{"compound": "C16 Zr2Ni", "space_group": "I4/mcm", "method": "PBE0", "remark": "from a calculation that gave no moduli", "C11 [GPa]": 156, "C12 [GPa]": 167, "C13 [GPa]": 77.6, "C33 [GPa]": 163, "C44 [GPa]": 18.5, "C66 [GPa]": 4.8, "expt.": "C11 159 GPa (CuAl2 (C16) type), C12 134 GPa (CuAl2 (C16) type), C13 85.7 GPa (single crystal, 293 K), C33 144.8 GPa (single crystal, 293 K), C44 24 GPa (CuAl2 (C16) type), C66 9.66 GPa (single crystal, 293 K)"}
{"compound": "Nb₂SnC MAX phase", "method": "HSE06", "cell volume per atom [Å^3/atom]": 16}
{"compound": "perovskite KMgF₃", "method": "r²SCANh", "remark": "without LO-TO splitting", "top zone-centre optical mode [cm⁻¹]": 478, "expt.": "highest zone-centre phonon 457 cm⁻¹ (at room temperature, by far-infrared reflectivity, on a single crystal)"}
{"compound": "cubic GaSb", "method": "PBE0", "modulus of elasticity in shear (isotropic) [GPa]": 36.5, "E (polycrystalline average) [GPa]": 89.7, "isotropic Poisson's ratio": 0.228, "C11 [GPa]": 88.8, "C12 [GPa]": 37.9, "C13 [GPa]": 37.9, "expt.": "shear modulus 34.2 GPa (isotropic average of measured elastic constants), Young's modulus 76 GPa (cubic, 298 K), Poisson's ratio 0.248 (isotropic average of measured elastic constants), C11 88.34 GPa (single crystal, 300 K), C12 40.23 GPa (single crystal, 300 K)"}
{"compound": "perovskite SmScO₃", "method": "HSEsol", "heat of formation [eV per atom]": -3.8}
{"compound": "Cr5Ge3", "space_group": "I4/mcm", "method": "BLYP", "remark": "in its own antiferromagnetic order", "net magnetization [μB/atom]": 0.0}
{"compound": "Eu1 K1 P1 Se4", "space_group": "#11", "method": "revPBE", "remark": "in its own antiferromagnetic order", "net magnetization [μB/atom]": 0.0}
{"compound": "orthorhombic SiP", "method": "rVV10", "cell volume per atom [Å^3/atom]": 21, "expt.": "volume 20.64 Å³/atom (293 K, diffraction)"}
{"compound": "Mg1 S1", "space_group": "#216", "method": "r²SCAN-L", "lattice parameter a [Å]": 5.625, "expt.": "a = 5.62 Å (zincblende)"}
{"compound": "Na2 O12 Se4 Zn3", "space_group": "#15", "method": "r²SCAN+D4", "heat of formation [eV per atom]": -1.3}
{"compound": "foordite (SnNb₂O₆)", "method": "r2SCAN", "cell volume per atom [Å^3/atom]": 13, "expt.": "volume 12.87 Å³/atom (diffraction)"}
{"compound": "fcc Sr", "method": "revPBE", "modulus of elasticity in shear (isotropic) [GPa]": 5.34, "E (polycrystalline average) [GPa]": 13.7, "isotropic Poisson's ratio": 0.282, "C11 [GPa]": 13.7, "C12 [GPa]": 8.9, "C13 [GPa]": 8.9, "expt.": "shear modulus 6.08 GPa, Young's modulus 15.69 GPa (fcc), Poisson's ratio 0.284, C11 14.7 GPa (single crystal, 298 K), C12 12.04 GPa (from measured phonon spectra)"}